Computed values

* AlTi4N5 (space group R-3m, No. 166): GGA-PBE calculated band gap 0.00 eV
* β-tridymite SiO2, under biaxial strain of -1.6% in the (10-10) plane: GLLB-SC mean electron effective mass 0.63 electron masses [measured: SiO2 (amorphous): electron mass 0.5 m_e (film, tunnelling effective mass, thermally grown thin oxide, Fowler-Nordheim tunnelling)]
* Pb3Zr2S7 (space group I4/mmm): r2SCANh calculated smallest direct gap 1.818 eV
* Al2Sc3N5 (space group R-3m, No. 166), under biaxial strain of +1% in the (11-20) plane: GGA-PBE volume 10.5 Å³ per atom
* Cu2O (space group Pn-3m), -0.75% biaxial strain in the (001) plane: GW (G0W0@PBE) calculated smallest direct gap 1.124 eV [measured: unstrained Cu2O (cuprite, Pn-3m): band gap 2.17 eV]
* Heusler SnCo2Zr (space group Fm-3m, No. 225): MACE-MPA-0 (machine-learned potential) longitudinal speed of sound in a polycrystal 5.184 km/s, transverse speed of sound in a polycrystal 2.669 km/s, elastic Debye temperature 358.0 K
* KLaHf2O6 (space group P4/mmm), at 1.5 GPa: PBEsol+D3(BJ)-ATM (remark: without LO-TO splitting) highest zone-center phonon frequency 801 cm⁻¹
* wurtzite InAs (space group P63mc, No. 186), under biaxial strain of -1% in the (0001) plane: GGA-PBEsol (remark: without LO-TO splitting) highest zone-center phonon frequency 216 cm⁻¹ [measured: InAs (P63mc): highest zone-centre phonon 217.2 cm⁻¹ (nanostructure, 78 K, Raman scattering)]